DFT results

r2SCAN gives the (001) face of hydrophilite (calcium dichloride) (4.1 Å thick film) an E_vac − E_CBM of 2.03 eV. PBEsol gives neutral Hf_V in HfSiV2 (Fm-3m) (supercell of 32 atoms) (remark: doubtful: the average over energy may be far from the value at the Fermi level itself, and can even change the other way) a mean density of states in a window of roughly ±0.4 eV centred on E_F of 1.139 states/eV per atom. PBE predicts that Hf_Sc in ScZn3 (P6_3/mmc) (with 25% hafnium) has a mean density of states in a window of roughly ±0.4 eV centred on E_F of 0.446 states/eV per atom. HSE06 predicts that neutral V_O in AlLa2O6Sc (R-3) (supercell of 30 atoms) has a computed width of the largest electronic gap close to E_F of 2.654 eV and a computed ε(lowest unoccupied) − ε(highest occupied) of 1.800 eV. In the lab, SnO2 (rutile, P42/mnm) shows a formation enthalpy of -138.8 kcal/mol. WC gives tin(IV) oxide (P3_221) (remark: doubtful: it includes the strain energy of another functional's geometry) an enthalpy of formation of -1.35 eV per atom. PBEsol predicts that HfGeSi (F222) has an average volume per atom of 16.5 A^3/atom. PBE gives the (010) surface of monoclinic Ga2S3 (Cc) (6.4 Å film) an E_vac − E_CBM of 3.77 eV. PBEsol predicts that HgS3Zr (R-3c) has a m_e* of 0.33 m_0. As measured, bulk GaP (zincblende, F-43m) has a band gap of 2.2 eV (300 K). PBE+D3(BJ) predicts that the gallium monophosphide (110) surface (9.6 Å thick film) has a computed electronic band gap of 1.01 eV. PBEsol predicts that Zn_Al (site 1 of 5) in ordered W0.5Mo0.5Al5 (P312) (with 10% zinc) has an a of 4.882 Å, a cell length c of 8.782 Å, an average distance from the dopant site to its 12 nearest neighbors of 2.766 Å and a per-atom volume change ΔV/V_0 of -0.365 %. Measurements on Nb3In (Pm-3n) find a volume of 18.64 Å³/atom (diffraction). LDA predicts that Nb3In (Pm-3n) has an average volume per atom of 17.7 A^3/atom. Experimentally, MgAl2O4 (Fd-3m) has a density of 3.58 g/cm³ (293 K) and a = 8.083 Å (spinel, 299 K, synthetic). PBEsol predicts that MgAl2O4 spinel (Fd-3m) has a ρ_calc of 3.549 g cm⁻³, a mean NN distance of 1.926 Å, an a of 8.106 Å and an average nearest-neighbor distance around Mg (CN = 4) of 1.944 Å. optB88-vdW gives a freestanding sheet of zirconium(IV) telluride (P-3m1) (1L) a computed electronic band gap of 0.00 eV. PBE predicts that neutral H_i in B6Mn2Ti (R-3m) (36-atom supercell, referenced to the pure elements) has a ΔE_f of 1.86 eV. HSE06 gives the (100) surface of SrZrO3 (Pnma) (8.8 Å film) an ionization potential (IP) of 6.78 eV. PBE+D3 predicts that the (11-20) surface of CdHgSSe (R3m) (4.2 Å film) (remark: doubtful: it includes the strain energy of another functional's geometry) has a surface energy σ of 0.35 J/m2.